Calculated properties

We ran PBEsol+DMFT on Hf3TiTe8 (space group R-3m) and found that its largest screened d-shell local moment in the paramagnetic phase is 0.188 Bohr magnetons, its highest instantaneous on-site magnetic moment of the d electrons is 1.528 Bohr magnetons and its quasiparticle mass renormalization is 1.093.

When ZnSnSiO5 (space group C2/c) is calculated with r²SCAN, the electron band mass is 0.35 m0.

We ran r2SCAN+D3(BJ)-ATM on copper substituting for cadmium (site 2 of 2) in Be1 Cd3 O4 (space group Pmn2₁, no. 31) (on 1 of 12 sublattice sites) and found that its M_tot per cell is 1 Bohr magnetons and its max. atomic spin moment m_s is 0.661 Bohr magnetons.

We ran HSE06+D3(BJ) on a two-dimensional crystal of Sc1 Se4 Te1 (space group C2/m, no. 12) (2L) and found that its calculated electronic band gap is 0.00 eV.

We ran GGA-PBEsol on an Al1 Cu2 Sc4 Zn1(11-20) slab (space group R-3m, no. 166) (4.6 Å thick film) and found that its D(E) averaged from about 0.2 eV below to about 0.2 eV above E_F is 1.125 states/eV per atom.

We ran GGA-PBEsol on Ge4 Ir3 La2 Mg1 (space group P-4m2, no. 115) and found that its D(E) averaged from about 0.4 eV below to about 0.4 eV above E_F is 0.592 states/eV per atom.

When a Ga1 Rh5 Y6(001) slab (space group Immm, no. 71) (21.7 Å thick film) is calculated with HSE, the electron work function is 3.34 eV.

When Ge1 Si1 W1 (space group Cmmm, no. 65) is calculated with r²SCAN, the atomic volume is 14.2 Å^3/atom.

We ran vdW-DF2 on gold substituting for copper in Cu2 Hf1 (space group P6/mmm, no. 191) (on 1 of 24 sublattice sites) and found that its D(E) averaged from about 0.4 eV below to about 0.4 eV above E_F is 0.549 states/eV per atom.

We ran HSE on a Pt7 Ti1(100) slab (space group I4/mmm, no. 139) (9.7 Å thick film) and found that its D(E) averaged from about 0.2 eV below to about 0.2 eV above E_F is 0.506 states/eV per atom.

When Hf2Zr3N5 (space group I4/mmm) is calculated with PET-MAD-S 1.6 (machine-learned potential), the elastic tensor component C44 is 95.82 GPa, the ν_H is 0.246, the polycrystalline P-wave velocity is 6.336 km/s, the v_t (polycrystal) is 3.679 km/s and the θ_D^el is 531.6 K.

When a lithium ozonide(100) slab (space group Imm2, no. 44) (4.1 Å thick film) is calculated with DFT-LDA, the electron work function is 5.51 eV.

We ran r²SCAN on a neutral vacancy on the lanthanum sublattice (next to 4 Ge and 3 In) in Ge1 In1 La2 (space group Amm2, no. 38) (pure-element reservoirs, 28-atom supercell) and found that its defect formation enthalpy ΔH_f is 2.88 eV.

When the neutral cadmium self-interstitial in Cd1 S3 Te1 Zn3 (space group Cm, no. 8) (calculated in a cell of 32 atoms) is calculated with DSH, the calculated width of the largest electronic gap close to E_F is 1.390 eV and the calculated HOMO-LUMO gap is 1.390 eV.

We ran GGA-PBEsol on the (10-10) surface of AuRhO2 (space group P63/mmc) (8.0 Å film) and found that its surface energy is 1.16 J/m2.

When Ga2Te5 (space group C2/m) is calculated with DD-RSH-CAM, the calculated electronic band gap is 0.83 eV. Measurements on Ga2Te5 (I4/m) find a smallest direct gap of 1.36 eV (film, optical absorption corrected for scattering).

We ran GGA-PBEsol on an Ag2 Al4 Cu3 Ti1(010) slab (space group Cm, no. 8) (4.1 Å thick film) and found that its electron work function is 4.40 eV.

When a Ba1 Cu1 O6 Te1(11-20) slab (space group P312, no. 149) (7.7 Å thick film) is calculated with SG4 (remark: doubtful: it includes the strain energy of another functional's geometry), the surface energy is 0.85 J/m2.

We ran HSE on Ag6 Ga1 Zn1 (space group P4/mmm, no. 123) and found that its D(E) averaged from about 0.4 eV below to about 0.4 eV above E_F is 0.248 states/eV per atom.

We ran DFT-LDA on the (100) surface of CdHg4S2Se3 (space group Imm2) (4.3 Å film) and found that its electron affinity (EA) is 4.43 eV.

When the (010) surface of Ni2AuAgSn4 (space group C2/m) (6.1 Å film) is calculated with BEEF-vdW, the electron work function is 4.40 eV.

When Bi1 Cu1 Sr1 (space group Cmcm, no. 63) is calculated with HSEsol, the calculated electronic band gap is 0.24 eV.

We ran GGA-PBEsol on calcium substituting for strontium in Cu1 Ga4 Ir3 Sr2 (space group P-4m2, no. 115) (10% Ca doping) and found that its D(E) averaged from about 0.4 eV below to about 0.4 eV above E_F is 0.452 states/eV per atom.

We ran HISS on Fe5 Si3 (space group Im-3m, no. 229) and found that its D(E) averaged from about 0.4 eV below to about 0.4 eV above E_F is 0.214 states/eV per atom, its spin polarization near the Fermi level is 52.78 % and its max. atomic spin moment m_s is 3.362 Bohr magnetons. Measurements on Fe5 Si3 (D8_8 (Mn5Si3 type), P63/mcm) find an ordered moment of 1.55 μB (for Fe, 0 K, 6g site).

We ran MACE-MPA-0 (machine-learned potential) on cadmium substituting for silver (next to 8 Ag and 4 Ga) in Ag6 Ga1 Sn1 (space group P4/mmm, no. 123) (on 1 of 24 sublattice sites) and found that its ΔE_sub is -0.05 eV.

When a Bi2 Cs2 Hg1 Rb2(11-20) slab (space group R-3m, no. 166) (9.5 Å thick film) is calculated with DFT-LDA, the electron affinity (EA) is 2.79 eV.

We ran DFT-LDA on a neutral vacancy on the niobium sublattice in Hf1 Nb1 Te4 (space group P-3m1, no. 164) (pure-element reservoirs, 24-atom supercell) (remark: doubtful: it includes the strain energy of another functional's geometry) and found that its defect formation enthalpy ΔH_f is 2.34 eV.

We ran r²SCAN on Ga1 Ru5 Ti4 (space group P4/mmm, no. 123) and found that its a is 3.065 Å and its unit-cell parameter c is 15.15 Å.

When neutral interstitial fluorine in Pt3 S3 Se2 Te1 (space group P3m1, no. 156) (pure-element reservoirs, 36-atom supercell) is calculated with r2SCAN+D3(BJ), the defect formation enthalpy ΔH_f is -1.39 eV.

When Bi1 La2 Rh2 (space group P4/mbm, no. 127) is calculated with HSE (remark: doubtful: it includes the strain energy of another functional's geometry), the formation energy from the elements is -0.95 eV per atom.

When the (010) surface of In3GaN2As2 (space group Cm) (7.7 Å film) is calculated with HISS (remark: doubtful: it includes the strain energy of another functional's geometry), the surface energy is 0.65 J/m2.

When Ag5 Cu1 (space group P-3m1, no. 164) is calculated with SevenNet-0 (machine-learned potential), the wavenumber of the lowest-lying optical phonon at the Brillouin zone centre (negative if imaginary) is 29.33 cm-1.